Simulation summary

| Formula | Symmetry | Functional | Volume [Å³ per atom] | lab value |
|---|---|---|---|---|
| Mg8Pd2Pt | C2/m | r2SCAN meta-GGA | 18.5 | - |
| Ti8InBi2 | C2/m | r2SCAN meta-GGA | 19.1 | - |
| ZnHfN2 | R-3m | r2SCAN meta-GGA | 13.8 | - |
| Ca6ScS8 | Fm-3m, no. 225 | r2SCAN meta-GGA | 24.0 | - |
| ScNb2Al | P4/mmm | r2SCAN meta-GGA | 18.4 | - |
| Mg2Ti4O9 | P-3c1, no. 165 | r2SCAN+U | 10.3 | - |
| In(NO3)3 | Cc, no. 9 | r2SCAN meta-GGA | 15.1 | - |
| LuCo4B4 | P42/nmc, no. 137 | r2SCAN meta-GGA | 9.4 | - |
| AcAgOS | P4/nmm | r2SCAN meta-GGA | 20.1 | - |
| BiIrBr6 | C2, no. 5 | r2SCAN+rVV10 | 31.0 | - |
| NbWIr2 | Pmmm, no. 47 | r2SCAN meta-GGA | 15.3 | - |
| HfV4W | F-43m, no. 216 | r2SCAN meta-GGA | 15.0 | - |
| Sc2NiGe3 | Cm, no. 8 | r2SCAN meta-GGA | 16.8 | - |
| ordered SrGa1.5Al0.5 | Fmmm, no. 69 | r2SCAN meta-GGA | 26.3 | - |
| Ba4CeTh3As8 | R-3m | r2SCAN+rVV10 | 31.4 | - |
| Sr2ScGaO5 | Ima2 | r2SCAN meta-GGA | 14.2 | - |
| Li3Ce2HfS6 | C2/m, no. 12 | r2SCAN meta-GGA | 20.9 | - |
| Ca2ScNbO6 | C2/m, no. 12 | r2SCAN meta-GGA | 12.3 | - |
| LiMn3Se2S4 | P-3m1, no. 164 | r2SCAN+rVV10 | 18.0 | - |
| Fe2MnAl | P4/mmm | r2SCAN meta-GGA | 12.8 | - |
| Y3Cu8Zn3 | Immm, no. 71 | r2SCAN meta-GGA | 16.0 | - |
| CaCu3S3 | R-3, no. 148 | r2SCAN meta-GGA | 17.9 | - |
| Cs5PaF9 | Cmc21, no. 36 | r2SCAN meta-GGA | 23.0 | - |
| AgTe | C2/m, no. 12 | r2SCAN+rVV10 | 25.4 | AgTe (Pnma): volume = 25.74 Å³/atom (diffraction) |